- tetragonal HfTiN₂ in P4/nmm, tetragonal, periodic 2/2 multilayer: GGA-PBEsol density ρ 10.06 g/cm³, ⟨d_NN⟩ 2.097 Å, lattice constant a 3.102 Å, unit-cell parameter c 8.732 Å, Hf–neighbour distance averaged over the 6 closest atoms 2.204 Å, Ti–neighbour distance averaged over the 6 closest atoms 2.177 Å
- tetragonal GePbC₂ in P4̄m2, tetragonal: LAK effective mass of electrons 0.05 m₀
- cubic NaZnN in F4̄3m, cubic: PBE0 calculated smallest direct gap 1.025 eV
- rhombohedral LiAsO₃ in R3̄c, rhombohedral: GGA-PBEsol atomic volume 11.0 Å3/atom [lab value: LiAsO3 (R-3): volume 9.48 Å³/atom (diffraction)]
- wurtzite ZnS: GW (G0W0 from PBE) calculated smallest direct gap 3.460 eV [lab value: band gap 3.91 eV (2H, 2 K, gap at Gamma)]
- L12 PdCu₃ in Pm3̄m, cubic, biaxial ε_∥ = +0.8%, (001) plane: r²SCAN density of states within about 0.2 eV of the Fermi energy 0.358 states/eV per atom, unscreened plasma energy averaged over polarisation directions 7.143 eV, unscreened plasma energy in the basal plane 7.089 eV, c-axis Drude plasma frequency 7.249 eV, directionally averaged resistivity–mean free path product 8.114 10⁻¹⁶ Ω m², resistivity–mean free path product in the basal plane 8.110 10⁻¹⁶ Ω m²
- ceria (CeO2) in Fm-3m, -1.5% biaxial strain in the (001) plane: WC (remark: doubtful) effective mass of electrons 3.14 m₀
- AlSb in F-43m, +1.5% uniaxial strain along [001]: GGA-PBEsol compression modulus 52 GPa [lab value: unstrained AlSb (F-43m): bulk modulus 58.1 GPa]
- antifluorite Li₂Se: vdW-DF-cx calculated VBM–CBM gap 2.95 eV
- tetragonal ZrWTi₂Si₄ in I4̄m2, tetragonal: GGA-PBEsol density of states within about 0.2 eV of the Fermi energy 0.548 states/eV per atom, shear modulus (VRH average) 35.80 GPa, polycrystalline Young's modulus (Hill) 98.92 GPa, elastic stiffness coefficient c11 328.3 GPa, elastic stiffness coefficient c12 46.92 GPa, elastic stiffness coefficient c13 40.82 GPa
- NiCu2Al in F-43m: LDA atomic volume 11.2 Å3/atom
- cubic ZrTa₃C₄ in Pm3̄m, cubic: PET-OMAD-S (machine-learned potential) transverse sound velocity v_t of the polycrystalline aggregate 3.544 km/s, θ_D^el 523.1 K
- tetragonal BInN₂ in I4̄2d, tetragonal: PET-OMAD-S (machine-learned potential) formation enthalpy -0.39 eV atom⁻¹
- zinc blende CdSe in F4̄3m, cubic, (001) in-plane biaxial strain of +1%, no out-of-plane cell relaxation: HSEsol calculated smallest direct gap 1.372 eV [lab value: unstrained CdSe (sphalerite, F-43m): band gap 1.7 eV (300 K, direct)]
- tetragonal TaNi₂ in I4/mmm, tetragonal, -1% uniaxial deformation along [110]: GGA-PBEsol atomic volume 12.7 Å3/atom [lab value: unstrained TaNi2 (I4/mmm): volume 13.23 Å³/atom (diffraction)]
- AlB2-type NbB2 in P6/mmm, +1% uniaxial strain along [0001]: MACE-MPA-0 (machine-learned potential) (remark: without LO-TO splitting) highest Γ-point phonon frequency 768 cm-1
- cubic LaH₂, biaxial ε_∥ = +1%, (001) plane: r²SCAN density of states within about 0.2 eV of the Fermi energy 0.307 states/eV per atom, mean carrier speed at the Fermi energy 5.302 10⁵ m/s, unscreened plasma energy averaged over polarisation directions 3.951 eV, unscreened plasma energy in the basal plane 3.914 eV, c-axis Drude plasma frequency 4.023 eV, directionally averaged resistivity–mean free path product 17.40 10⁻¹⁶ Ω m² [lab value: LaH2 (Fm-3m): plasma energy 3.88 eV (film, ellipsometry)]
- Mg5Al3 in Amm2: r²SCAN (remark: doubtful: it includes the strain energy of another functional's geometry) ΔH_mix from the P63/mmc end members Mg and Al 12.01 meV atom⁻¹
- cubic LiI in Fm3̄m, cubic: HSE calculated VBM–CBM gap 5.24 eV [lab value: band gap 6.1 eV (NaCl structure)]
- NaCl-type LiBr: GGA-PBE shear modulus (VRH average) 16.34 GPa, polycrystalline Young's modulus (Hill) 40.51 GPa, elastic stiffness coefficient c11 42.85 GPa, elastic stiffness coefficient c12 17.46 GPa, elastic stiffness coefficient c44 19.34 GPa, frequency of the highest optical mode at Γ in the computed cell 184.4 cm-1 [lab value: shear modulus 15.02 GPa (NaCl structure, polycrystal, 298 K, Voigt-Reuss-Hill average of single-crystal constants, from single-crystal elastic constants), Young's modulus 37.67 GPa (NaCl structure, polycrystal, 298 K, Voigt-Reuss-Hill average of single-crystal constants, from single-crystal elastic constants), C11 39.29 GPa (B1, single crystal, 298 K, adiabatic), C12 18.7 GPa (295 K), C44 19.1 GPa (single crystal, 298 K)]
- CsCl-type YAu: r²SCAN atomic volume 23.0 Å3/atom [lab value: volume 22.54 Å³/atom (diffraction)]
- tetragonal RhAgCu₂ in P4/mmm, tetragonal: r²SCAN (remark: without LO-TO splitting) highest Γ-point phonon frequency 238 cm-1
- tetragonal BaO₂, biaxial ε_∥ = -1.2%, (001) plane: r²SCAN calculated VBM–CBM gap 2.81 eV
- CaF2-type CoSi₂, +2% strain along [110], no Poisson relaxation: r²SCAN frequency of the lowest Γ-point optical mode (negative values denote imaginary frequencies) 315.5 cm-1, dimensionless electron–phonon coupling λ_el-ph 0.405, electronic mean free path at T = 300 K 10.35 nm